[hybrid DFT (HSE06)] PdCuO2 in R-3m (remark: without LO-TO splitting): top zone-centre optical mode = 606 cm⁻¹
[DFT (r2SCAN)] Si7C in I-42m, at p = 2.5 GPa: volume = 16.8 A^3/atom
[DFT (r2SCAN)] LuNi4Au in F-43m (remark: without LO-TO splitting): top zone-centre optical mode = 330 cm⁻¹
[DFT (r2SCAN)] Ba5CaSr2Ta4O18 in P-6: density = 6.495 g/cc, mean nearest-neighbour distance = 2.126 angstrom, unit-cell parameter a = 6.040 angstrom, c-axis lattice parameter = 15.49 angstrom, average distance from Ba to its 6 nearest neighbors = 2.781 angstrom, average distance from Ca to its 6 nearest neighbors = 2.735 angstrom
[vdW-DF] Cs2HgSe in Fm-3m: theoretical E_g^dir = 2.245 eV
[hybrid DFT (HSE06)] InScAl3N5 in R3m, -1.2% axial strain in the [0001] direction: theoretical E_g^dir = 2.846 eV, elastic strain energy = 1.882 meV per atom, σ (uniaxial, tension positive) = -4.116 GPa
[DFT (r2SCAN)] TiMoVCrC2 in P4mm: density = 6.731 g/cc, mean nearest-neighbour distance = 1.989 angstrom, unit-cell parameter a = 3.068 angstrom, c-axis lattice parameter = 7.098 angstrom, average Ti-site bond length (5 nearest neighbors) = 2.153 angstrom
[DFT (r2SCAN)] GeSi10C in P3m1, +1.5% biaxial strain in the (11-20) plane: volume = 19.1 A^3/atom
[PET-MAD-S 1.6 (machine-learned potential)] calcia in P63/mmc, biaxially strained by +1.5% in the (0001) plane: elastic strain energy = 5.034 meV per atom, average in-plane normal stress (+ tensile, − compressive) = 3.828 GPa
[PET-OMAD-S (machine-learned potential)] MgYPdCu in F-43m: longitudinal wave speed c_L in a polycrystal = 4.206 km/s, polycrystalline shear wave velocity = 1.899 km/s, θ_D from the mean sound velocity = 242.5 K
[DFT (PBEsol)] TaCrSiC3 in P3m1, on the lattice of TaMoSiC3: magnetization M = 0.28 μ_B/atom
[MACE-MPA-0 (machine-learned potential)] Sc2HfRu2 in P-3m1: G_VRH = 39.57 GPa, Young's modulus (Voigt–Reuss–Hill average) = 105.7 GPa, elastic stiffness c11 = 165.5 GPa, elastic stiffness c12 = 84.76 GPa, elastic stiffness c13 = 89.91 GPa, elastic stiffness c33 = 116.4 GPa
[optPBE-vdW] YCu6Sb in P4/mmm: density of states within about 0.2 eV of the Fermi energy = 0.509 states/eV per atom
[DFT (r2SCAN)] Ti4Al3 in I4/mmm, on the lattice of V4Al3: density of states within about 0.2 eV of the Fermi energy = 1.069 states/eV per atom
[PET-OMAD-S (machine-learned potential)] Be2Sn2PAs3 in C2, +1.5% biaxial strain in the (001) plane: elastic strain energy = 3.477 meV per atom, average in-plane normal stress (+ tensile, − compressive) = 1.733 GPa
[DFT (r2SCAN)] β-ZrSi in Cmcm (remark: doubtful): mean Fermi velocity ⟨v_F⟩ = 5.014 10⁵ m/s
[hybrid DFT (HSE06)] MoCu in Pmma: volume = 13.7 A^3/atom
[PET-OMat-S (machine-learned potential)] Ti3Pt in Pm-3n: volume = 16.0 A^3/atom; vs measured: volume 15.91 Å³/atom (diffraction)
[hybrid DFT (HSE06)] CaAgSb in F-43m: formation energy = -0.72 eV atom⁻¹
[rVV10] SnGeSeTe in P21/m (remark: without LO-TO splitting): top zone-centre optical mode = 187 cm⁻¹
[hybrid DFT (HSE06)] MgCu4P2 in P42/mnm: theoretical band gap = 0.00 eV
[DFT (PBEsol)] hafnium germanate in Pmmm: θ_D from the mean sound velocity = 547.2 K, direction-averaged hole mass m_h (harmonic mean) = 1.967 mₑ
[DFT (PBEsol)] BaSrSe2O6 in R-3, +1.5% axial strain in the [1-100] direction: volume = 17.6 A^3/atom
[DFT (r2SCAN)] nickel disilicide in Fm-3m, under biaxial strain of +3.6% in the (111) plane, other dimensions fixed: in-plane ρλ product = 12.39 10⁻¹⁶ Ω m², ρ × λ parallel to the c axis = 14.52 10⁻¹⁶ Ω m², elastic strain energy = 36.53 meV per atom, average in-plane normal stress (+ tensile, − compressive) = 11.27 GPa